Calculated properties

With a fit to the RPA's screening (on r2SCAN's bands), we obtain for monoclinic HgMg2F6 (C2/m) an inverse screening length μ of 1.40 Å⁻¹.
With PBE, we obtain for cubic PbLiF3 (Pm-3m) a net magnetization of 0.00 μ_B/atom.
With r2SCAN+rVV10, we obtain for tetragonal Co2OCl2 (I-4m2) a V/N of 17.6 Å³/atom.
With r²SCAN, we obtain for tetragonal Mn8LiGe3 (I-4m2) a net magnetization of 0.39 μ_B/atom.
Calculations on AgF (P63/mmc) with r²SCAN yield a V/N of 14.3 Å³/atom. Measurements on AgF (Fm-3m) find a volume of 14.89 Å³/atom (diffraction).
With r²SCAN, we obtain for Os3Ga2Ge3 (P-4n2) a calculated density of 12.79 g/cm³, an energy relative to competing phases of 28 meV per atom and a cohesive energy E_c of 5.31 eV per atom.
With r²SCAN, we obtain for paraelectric hexagonal MnYO3 a largest atomic magnetic moment of 3.14 Bohr magnetons and a μ_0M of 0.00 T. In the lab, MnYO3 (hexagonal ferroelectric, P63cm) shows an ordered moment of 3 μB (for Mn, neutron diffraction). In the lab, MnYO3 (hexagonal, P63cm) shows a saturation moment per atom of 0.04 μB (in a saturating field, average per Mn over oxygen-deficient strained film on Al2O3 with coexisting ferromagnetic and antiferromagnetic regions, SQUID magnetometry).
Calculations on MnCr2V3O6(OH)6 (P1) with r²SCAN yield a largest atomic magnetic moment of 3.83 Bohr magnetons, a μ_0M of 0.00 T and a magnetic energy difference ΔE = E_other − E_FM (lowest-energy other order) of -6 meV per magnetic atom.
With r2SCAN+rVV10, we obtain for cubic Hg3OCl (I2_13) a calculated electronic band gap of 1.09 eV.
Calculations on tetragonal RuAlO4 (I4_1md) with HSE06 yield a largest atomic magnetic moment of 1.52 Bohr magnetons and a μ_0M of 0.00 T.
Calculations on Cs3AsF6 (C2/m) with r²SCAN yield a net magnetization of 0.00 μ_B/atom.
With r2SCAN+U, we obtain for Gd2Mo2O7 (I41/a) a V/N of 12.7 Å³/atom.